orthorhombic indium monobromide (InBr) (Cmcm) by r2SCAN0 → calculated band gap 2.49 eV; vs lab value: band gap 2.13 eV (an indirect exciton gap, at 2 K, by wavelength-modulated absorption, on a single crystal)
BaV2O6·H2O (P212121), on the r2SCAN structure by PBE0 → calculated band gap 5.51 eV
tetragonal silver indium ditelluride (AgInTe2) (I-42d), cell and ions relaxed in r2SCAN+rVV10 by HSE06, changed by as much as spin-orbit coupling changes the semilocal one → calculated band gap 0.81 eV; vs lab value: band gap 0.96 eV (chalcopyrite)
orthorhombic SrSn2Se4 (Fdd2) by vdW-DF-cx (remark: it relaxed far from the starting structure) → calculated band gap 1.11 eV
olivine-type Mg2GeSe4, at the r²SCAN equilibrium geometry by CAM-B3LYP → calculated band gap 5.11 eV; vs lab value: band gap 2.02 eV (orthorhombic, single crystal)
orthorhombic indium orthovanadate by r2SCAN0 → calculated band gap 6.01 eV
CsYTe3O8 (R-3), on the r2SCAN structure by G0W0@HSE06 → calculated band gap 5.69 eV
monoclinic AuTeI (P21/c), cell and ions relaxed in r2SCAN+rVV10 by PBEsol-1/2 → calculated band gap 1.23 eV; vs lab value: optical gap 0.9 eV (approximate value, spectral reflectance)
monoclinic lanthanum orthovanadate (LaVO4) (P21/c) by HSE06+D3 → calculated band gap 5.30 eV; vs lab value: band gap 3.4 eV (monoclinic monazite, powder, 300 K, diffuse reflectance)
BaCuTeF (P4/nmm), on the r2SCAN structure by an optimally tuned hybrid with spin-orbit coupling → calculated band gap 2.20 eV; vs lab value: band gap 2.3 eV (P4/nmm, 298 K, bulk)
chalcopyrite lithium indium ditelluride, cell and ions relaxed in r2SCAN+rVV10 by PBE0 → calculated band gap 2.95 eV; vs lab value: band gap 1.5 eV (tetragonal, direct)
NaV2O5 (Pmmn) by r2SCANh → calculated band gap 1.45 eV; vs lab value: optical gap 0.9 eV (single crystal, 300 K, ellipsometry)
marcasite-type osmium diantimonide by r2SCAN0 → calculated band gap 1.60 eV; vs lab value: band gap 0.21 eV (powder, 298 K, diffuse reflectance)
orthorhombic plumbous chloride by r2SCAN+rVV10, corrected for spin-orbit coupling → calculated band gap 3.55 eV; vs lab value: band gap 4.86 eV (orthorhombic, 5 K, from n=1 and n=2 excitons, assumed hydrogenic, exciton series)
demicheleite-(I) (bismuth thioiodide) by PBEsol → calculated band gap 1.65 eV; vs lab value: band gap 1.56 eV (experimental value quoted from Springer Materials)
scheelite calcium wolframate, at the r²SCAN equilibrium geometry by QSGW with the vertex → calculated band gap 7.42 eV